## ordered SnS1.5Se0.5 (space group Ima2, no. 46), neutral selenium self-interstitial (Se_i), cell size N_atoms = 24
HSE06@PBE results
calculated widest gap near the Fermi level: 0.785 eV
calculated gap between filled and empty levels: 0.785 eV

## BN (space group P-6m2), sheet, 2 layers
PBE0@PBE results
calculated smallest direct gap: 6.652 eV
experiment: BN (hexagonal layered, P63/mmc): smallest direct gap = 6.36 eV (film, 300 K, photocurrent excitation spectroscopy)

## TiTaGe2Si2 (space group F222)
PET-OMat-S (machine-learned potential) results
shear modulus (Hill average): 99.20 GPa
Young's modulus (Hill average): 241.7 GPa

## NaCl-type scandium monosulfide, neutral interstitial carbon (C_i), 32-site supercell, μ_S at the S-rich limit
PBE results
defect formation energy: 3.2 eV

## Al2BN3(1 0 0) surface (space group Cmc21, no. 36), film thickness 8.9 Å
r2SCAN+D4 results
surface energy: 3.1 J/m²

## indium aluminum antimonide (InAl2Sb3) (space group I-4m2, no. 119), neutral indium on the aluminum site (In_Al), cell size N_atoms = 30
HSE06 results
calculated widest gap near the Fermi level: 1.565 eV
calculated gap between filled and empty levels: 1.565 eV

## LiZn3 intermetallic (space group P63/mmc, no. 194), neutral zinc on the lithium site (Zn_Li), 24-site supercell, μ_Zn at the Zn-rich limit
PBEsol results
remark: doubtful: it includes the strain energy of another functional's geometry
defect formation energy: -0.2 eV

## B20 AlPt(0 0 1) surface (space group P213, no. 198), film thickness 7.4 Å
PBE results
surface energy: 1.4 J/m²

## magnesium zinc oxide (Mg2ZnO3) (space group P-3m1, no. 164), copper atom occupying a zinc lattice site (Cu_Zn), 1 out of 9
r2SCAN results
net spin moment of the cell: 1 μB
largest spin moment on one atom: 0.666 μB

## ZrN (zirconium nitride) (space group P63/mmc, no. 194), (10-10)-oriented surface, film thickness 8.2 Å
PBEsol results
density of states within about 0.2 eV of the Fermi level: 0.381 states/eV per atom

## PtZrSe3Te (space group P3m1, no. 156), neutral platinum vacancy (V_Pt), relative to the pure elements, supercell of 24 atoms
PBE+D3(BJ) results
defect formation energy: 2.7 eV

## MnP-type palladium monosilicide(1 0 0) surface (space group Pnma, no. 62), film thickness 11.1 Å
PBEsol results
work function: 4.9 eV